First-principles data

compound; space group; system; functional; remark; result; expt.
YHg2; P6/mmm; -; r²SCAN; -; volume 23.8 Å^3/atom; volume 23.23 Å³/atom (diffraction)
NaBa8Al12SbO24; Pm-3m; -; r²SCAN; -; optical dielectric constant calculated with r2SCAN 4.31; -
Li6CaTe4; P42/nmc; -; r²SCAN; -; "abs(E_c↑ − E_c↓) 0.00 eV; energy of the next band above the CBM at the same k-point, relative to the CBM 0.04 eV; minimum energy spacing between the highest and second-highest valence bands near the band edge 0.00 eV; m_h* along the lightest direction 1.52 m_e; maximum eigenvalue of the hole effective-mass tensor 2.08 m_e; depth of the highest opposite-spin valence state below the valence band maximum 0.00 eV"; -
NbO(PO4); P4/n; -; r²SCAN; -; "ρ 4.00 g/cm³; atomisation energy per atom 6.12 eV/atom"; -
LiAc2AgO4; P-1; -; HSE06; -; "theoretical E_g^dir 3.58 eV; theoretical E_g^SOC 3.36 eV"; -
ScHf2TiC4; R-3m; -; r²SCAN; -; K_0 220 GPa; -
Ir3Pt19Cu2Si12; P-42m; -; r²SCAN; -; E_f -0.72 eV/atom; -
Li3Cd28VSe32; R3; -; r²SCAN+rVV10; -; E_f -0.75 eV/atom; -
PtTi5O12; P21212; -; r²SCAN; -; magnetic moment per atom 0.00 μB per atom; -
Tb6ThSe8; Fm-3m; -; r²SCAN; -; "ρ 7.90 g/cm³; energy above the lowest-energy combination of other phases 35 meV atom⁻¹; density of states at the Fermi level 0.51 per eV per atom"; -
hexagonal Sc3In; P63/mmc; -; r²SCAN; -; magnetic moment per atom 0.47 μB per atom; saturation moment per atom 0.0338 μB
Ni12Ge3Te2; I-4m2; -; r²SCAN+rVV10; -; volume 13.0 Å^3/atom; -
Sc15Ga5Sn4; Cmcm; -; r²SCAN; -; "modulus of elasticity in shear 58 GPa; E 139 GPa"; -
Rb4TiSiAs4; I222; -; r²SCAN+rVV10; -; theoretical VBM–CBM gap 0.82 eV; -
Cd3SnSF6; R3m; -; r²SCAN; -; optical dielectric constant calculated with r2SCAN 4.05; -
(0001) Pb2Sc5Ti2N6 surface; P63/mmc; -; r²SCAN+rVV10; -; specific surface energy 0.43 J/m2; -
NiNb3F18; R32; -; r²SCAN+rVV10; -; "modulus of elasticity in shear 18 GPa; E 45 GPa"; -
RbSr2Th2Ti4VO16; P21/c; -; HSE06; -; theoretical VBM–CBM gap 1.35 eV; -
(100) KMgAs surface; P4/nmm; atoms: as cut; HSE06, as a correction to r²SCAN+rVV10; -; "ionization energy (HSE06) 4.25 eV; EA (HSE06) 2.23 eV"; -
V8MnAl; P4/m; -; r²SCAN; -; "modulus of elasticity in shear 55 GPa; E 145 GPa"; -
ZnBe3Se4; I-42m; -; G0W0 with spin-orbit coupling; -; theoretical VBM–CBM gap 4.03 eV; -
Cu2HgO4; I41/a; -; an optimally tuned hybrid (PBE-based); -; "tuned SR EXX fraction 12.1 %; ⟨r²⟩ − ⟨r⟩² of the Wannier function used for tuning 1.22 Å²"; -
(0001) Ti9Sn4C6 surface; P-3m1; -; r²SCAN; -; specific surface energy 0.64 J/m2; -
(001) Ga5TiO9F surface; C2/m; -; band alignment in G0W0 (on r²SCAN's bands); -; "ionization energy (G0W0) 11.29 eV; electron affinity χ of the lowest-energy surface from G_0W_0 6.34 eV"; -
Zr5Pb2B8; P-3m1; -; r²SCAN; -; volume 13.4 Å^3/atom; -
(100) ordered MgTe0.75S0.25 surface; Pmm2; -; r²SCAN+rVV10; -; specific surface energy 0.49 J/m2; -
Ti3O3(AsO4)2; C2/c; -; HSE06; -; magnetic moment per atom 0.00 μB per atom; -
AgGe3Te4; Pm; -; r²SCAN+rVV10; -; volume 25.7 Å^3/atom; -
MgBe2P2; P-3m1; -; HSE06; -; theoretical E_g^dir 3.50 eV; -
Y4V3SiO16; Cm; -; r²SCAN+U; the magnetic order is undecided; "largest atomic magnetic moment 0.19 μ_B; μ_0M_s 0.04 T; absolute DOS spin polarization at E_F 99 %; energetic preference for ferromagnetism over the lowest-lying alternative ordering 0.0 meV per magnetic atom"; -
(001) TiTa2Au surface; P4/nmm; -; r²SCAN; -; r2SCAN energy change on adsorption of H2O without dissociation -0.30 eV; -
RbCuHfSeS2; Cmcm; (010) surface; r²SCAN; -; specific surface energy 0.32 J/m2; -